compound & symmetry & system & lab value & functional & remark & result \\
\hline
Ba$_{3}$Ca$_{3}$Mg$_{2}$ & C2/m, #12 & - & - & DFT-PBEsol & - & density of states within about 0.4 eV of the Fermi level 1.238 states/eV per atom \\
ordered inverse spinel zinc orthotitanate & - & Bi dopant on a Zn site (6-fold site), 1-in-8 replacement & - & DFT-r2SCAN & - & lattice constant a 6.113 Å; lattice constant c 8.480 Å; mean distance from the doped site to its 6 nearest neighbours 2.302 Å; change in volume per atom 4.976 % \\
Pd2AuBi & Fm-3m & (110) surface, 9.3 Å film & - & DFT-r2SCAN & doubtful & density of states within about 0.2 eV of the Fermi level 0.433 states/eV per atom \\
BaAlBO$_{3}$F$_{2}$ & P6$_{3}$/m, #176 & - & a = 4.882, c = 9.398 Å (diffraction) & DFT-r2SCAN & - & lattice constant a 4.886 Å; lattice constant c 9.375 Å \\
LaFeIrSi$_{2}$ & I$\bar{4}$m2, #119 & - & - & DFT-PBEsol & - & bulk modulus 146 GPa \\
ScZr$_{5}$N$_{6}$ & C2/m, #12 & - & - & v2-sregTM & - & density of states within about 0.4 eV of the Fermi level 0.289 states/eV per atom \\
Sc$_{3}$InHf$_{2}$N$_{6}$ & Pm, #6 & neutral antisite Sc on the Hf sublattice (site 1 of 2), periodic cell with 24 atoms & - & r²SCAN+D3(BJ) & - & density of states within about 0.4 eV of the Fermi level 0.162 states/eV per atom \\
Ca$_{3}$RuFe$_{2}$O$_{9}$ & P$\bar{3}$m1, #164 & - & - & PBEsol+U & - & calculated band gap 0.00 eV \\
Hf$_{2}$PtSi$_{2}$ & P4/mbm, #127 & (100) surface, 9.5 Å thick & - & HSE03+SOC & - & calculated band gap 0.00 eV \\
HfZrVS$_{6}$ & P312, #149 & - & - & rVV10 & - & density of states within about 0.2 eV of the Fermi level 0.537 states/eV per atom; spin polarisation near the Fermi level 97.00 %; shear modulus (Hill average) 23.85 GPa; Young's modulus (Hill average) 59.83 GPa; elastic constant C11 127.0 GPa; elastic constant C12 28.03 GPa \\
Ta2NbWC4 & R3m & (11-20) surface, 6.2 Å film & - & DFT-HSE06 & - & work function 4.22 eV \\
Ba$_{2}$CuO$_{3}$ & Immm, #71 & N dopant on an O site (next to 2 Cu), 1-in-15 replacement & - & DFT-r2SCAN & - & density of states within about 0.4 eV of the Fermi level 0.147 states/eV per atom \\
ilmenite zinc metastannate & - & (0001) surface, 4.7 Å thick & - & DFT-r2SCAN & - & ionization potential 6.85 eV \\
BaCdS$_{2}$ & Pnma, #62 & (001) surface, 6.9 Å thick & - & TASK & - & ionization potential 6.26 eV \\
Cs$_{2}$TeO$_{2}$F$_{4}$ & C2/m, #12 & (010) surface, 12.5 Å thick & - & DFT-PBEsol & - & ionization potential 6.17 eV \\
BaMnN$_{3}$ & Cmcm, #63 & (100) surface, 8.3 Å thick & - & DFT-r2SCAN & - & work function 3.67 eV \\
Sc$_{3}$Ga$_{2}$N$_{5}$ & Immm, #71 & (010) surface, 4.4 Å thick & - & DFT-HSE06 & - & electron affinity 2.21 eV \\
Ti$_{2}$Ru$_{6}$B & Fm$\bar{3}$m, #225 & - & - & PET-MAD-S 1.6 (machine-learned potential) & - & energy of formation -0.31 eV per atom \\
CoIrRu$_{16}$ & C2/m, #12 & - & - & WC & doubtful: it includes the strain energy of another functional's geometry & energy of mixing from IrRu8 and CoRu8 in the I4/mmm structure 2.018 meV/atom \\
InGa$_{2}$P$_{3}$ & P2, #3 & neutral P-site vacancy (next to 3 Ga and 1 In), 24-atom cell, chemical potentials of the pure elements & - & DFT-r2SCAN & - & defect formation energy 3.02 eV \\
SnSe2 & - & Cl substituting for Se in a sheet, 1 in 24 & - & DFT-PBEsol & - & work function 5.12 eV \\
Hf$_{2}$Ta$_{2}$C$_{3}$N & Pmmm, #47 & neutral C-site vacancy (next to 4 Hf and 2 Ta), 32-atom cell, chemical potentials of the pure elements & - & DFT-PBEsol & - & defect formation energy 1.44 eV \\
Hf$_{4}$VC$_{5}$ & R$\bar{3}$m, #166 & neutral antisite vanadium on the Hf sublattice (site 2 of 2), periodic cell with 30 atoms & - & DFT-HSE06 & - & density of states within about 0.4 eV of the Fermi level 0.192 states/eV per atom \\
Nb$_{3}$SBr$_{7}$ & P3m1, #156 & atomically thin sheet, 2-layer & - & optB88-vdW & doubtful: the gap is so narrow that the bands may be crossed or inverted & calculated smallest direct gap 0.071 eV \\
La$_{5}$CuBi$_{3}$ & P6$_{3}$/mcm, #193 & Pd dopant on a Cu site, 1-in-4 replacement & - & DFT-PBEsol & - & substitution energy -1.30 eV \\
cotunnite-type zirconia & - & - & ZrO2 (phase not stated): refractive index 2.2 (mean index) & DFT-r2SCAN & doubtful: two programs disagree under PBEsol & refractive index at 193 nm 3.278 \\
titanium disulfide & I4/m, #87 & neutral antisite S on the Ti sublattice, supercell of 36 atoms, under titanium-rich conditions & - & DFT-HSE06 & doubtful: it includes the strain energy of another functional's geometry & defect formation energy 8.13 eV \\
HfZr$_{2}$S$_{3}$Te$_{3}$ & P1, #1 & - & - & DFT (LDA) & doubtful: it includes the strain energy of another functional's geometry & energy of formation -1.23 eV per atom \\
Sn$_{2}$NiF$_{6}$ & - & Pt dopant on a Ni site in a sheet, 1-in-4 replacement & - & HSE12 & - & calculated widest gap near the Fermi level 4.221 eV; calculated gap between filled and empty levels 4.221 eV; largest spin moment on one atom 1.811 μB \\
IrPt$_{4}$Pd$_{3}$ & C2/m, #12 & neutral antisite Pd on the Ir sublattice, periodic cell with 32 atoms & - & DFT-r2SCAN & - & mean outward shift of the defect site's first shell of neighbours 0.017 Å; largest shift of a host atom 0.029 Å \\
CsAgBr$_{2}$ & P4/nmm, #129 & (001) surface, 10.1 Å thick & - & DFT-HSE06 & - & calculated smallest direct gap 3.710 eV \\
NbTe2 & - & In substituting for Nb in a sheet, 1 in 12 & - & DFT-HSE06 & - & work function 5.26 eV \\